Simulation summary

PBE+D3(BJ) gives tetragonal Br$_2$Fe$_2$O$_5$Sr$_3$ (I4/mmm, #139) (remark: not the ground state) an electronic density of states near the Fermi level (within about 0.4 eV) of 0.329 states/eV per atom, a spin polarization near E$_F$ of -25.59 % and a maximum spin magnetic moment on a single atom of 3.011 μ_B. In experiments on Br2Fe2O5Sr3 (I4/mmm), the ordered moment is 4.07 μB (for Fe, 2 K, neutron powder diffraction). DFT (PBEsol) gives orthorhombic Ba$_4$O$_{10}$PtTi$_2$ (Cmce, #64) a d$_{max}$ from O to its first coordination shell of 2.043 Å.